DFT (PBEsol) predicts that an ultrathin sheet of titanium molybdenum telluride (TiMoTe4) has a near-Fermi-level density of states (DOS, window half-width ≈ 0.2 eV) of 0.728 states/eV per atom.
DFT (PBE) predicts that LaVB2 (Pnma) has a magnetization M of 0.00 μB/atom.
PET-OMat-S (machine-learned potential) gives intermetallic LaBi2 (Cmce) (+1% biaxial strain in the (010) plane) an E_strain of 2.169 meV per atom and an average in-plane stress (σ_xx + σ_yy)/2 (tensile > 0) of 1.005 GPa.
DFT (PBE) predicts that an ultrathin sheet of cadmium iodide (CdI2) (remark: without LO-TO splitting) has a maximum zone-center phonon frequency (no LO-TO splitting) of 139 1/cm.
optB88-vdW predicts that intermetallic Fe3Co2Pd (P4/mmm) has a magnetization M of 1.96 μB/atom.
DFT-LDA predicts that hcp Ag (P63/mmc) has an atomic volume of 16.1 Å^3/atom. Experiment gives it a volume of 17.81 Å³/atom (diffraction).
r2SCAN meta-GGA predicts that tantalum tungsten titanium carbide (Ta4WTi2C7) (Cm) (-2.4% biaxial strain in the (001) plane, other dimensions held) (remark: doubtful: the average over energy may be far from the value at the Fermi level itself, and can even change the other way) has a near-Fermi-level density of states (DOS, window half-width ≈ 0.4 eV) of 0.290 states/eV per atom.
PBEsol+D3(BJ) gives ordered AlAs0.5Sb0.5 (R3m) a calculated E_g of 0.57 eV.
PET-OMat-S (machine-learned potential) predicts that magnesium mercury copper sulfide (MgHgCu3S5) (R3m) has a bulk modulus B of 67 GPa.
DFT (PBE) predicts that potassium thallium chloride (KTlCl2) (P-3m1) (remark: without LO-TO splitting) has a maximum zone-center phonon frequency (no LO-TO splitting) of 150 1/cm.
DFT (PBE) gives GeHf2N4 (P21/m) an avg. NN distance at the Hf site (4 neighbors) of 2.065 Å.
DFT (PBEsol) predicts that magnesium titanium tin oxide (Mg2TiSnO6) (R3) (-2.4% biaxial strain in the (10-10) plane) has a harmonic mean of the directional hole effective masses of 1.792 m_0, an E_strain of 11.36 meV per atom and an average in-plane stress (σ_xx + σ_yy)/2 (tensile > 0) of -6.930 GPa.
CHGNet 0.3.0 (machine-learned potential) gives YO (F-43m) (-2% biaxial strain in the (110) plane) an E_strain of 2.551 meV per atom and an average in-plane stress (σ_xx + σ_yy)/2 (tensile > 0) of -1.235 GPa.
r2SCAN meta-GGA gives scandium cobalt phosphide (ScCo3P2) (P6/mmm) (+3.6% shear strain between [1-100] and [0001]) a near-Fermi-level density of states (DOS, window half-width ≈ 0.2 eV) of 0.485 states/eV per atom, a spin polarisation in the vicinity of the Fermi level of 18.96 % and a largest on-site spin moment of 0.041 μ_B.
rSCAN predicts that Sn5ZnO6 (Pm) (remark: doubtful: it includes the strain energy of another functional's geometry) has a ΔE_f of -1.41 eV per atom.
PBE+D3(BJ) predicts that gallium phosphide (GaP) (R-3m) has an atomic volume of 20.7 Å^3/atom. Measurements on GaP (F-43m) find a volume of 20.24 Å³/atom (diffraction).
r²SCAN+rVV10 predicts that ordered SnS1.5Se0.5 (P2/m) (remark: doubtful: it includes the strain energy of another functional's geometry) has a ΔE vs. P21/m order of 1.088 meV per atom.
HSE06@PBE predicts that NbS2Cl2 (C2/m) (-1.6% uniaxial strain along [100]) has a calculated E_g^dir of 2.325 eV.
DFT (PBEsol) predicts that wurtzite InN (P63mc) (+1% biaxial strain in the (0001) plane) has an E_strain of 2.104 meV per atom and an average in-plane stress (σ_xx + σ_yy)/2 (tensile > 0) of 2.438 GPa.
DFT (PBE) gives copper gallium oxide (CuGaO2) (P3m1) (at 6 GPa) a (V − V_0)/V_0 of -5.222 %.
DFT (PBE) gives an ultrathin sheet of nickel palladium bromide (NiPd5Br2) a magnetization M of 0.35 μB/atom.
DFT (PBEsol) predicts that NiAs-type CrTe (P63/mmc) (+2.25% shear strain between [11-20] and [0001]) has a calculated E_g of 0.00 eV. Measurements on unstrained CrTe (B8_1 (NiAs type), P63/mmc) find a band gap of 0 eV (metallic, no gap).
SevenNet-l3i5 (machine-learned potential) predicts that Ba2TiSnO6 (Fm-3m) has a ΔE_f of -2.65 eV per atom.
r²SCAN+D3(BJ) predicts that In4Se3S (R3m) has an effective mass of electrons of 0.10 m_0.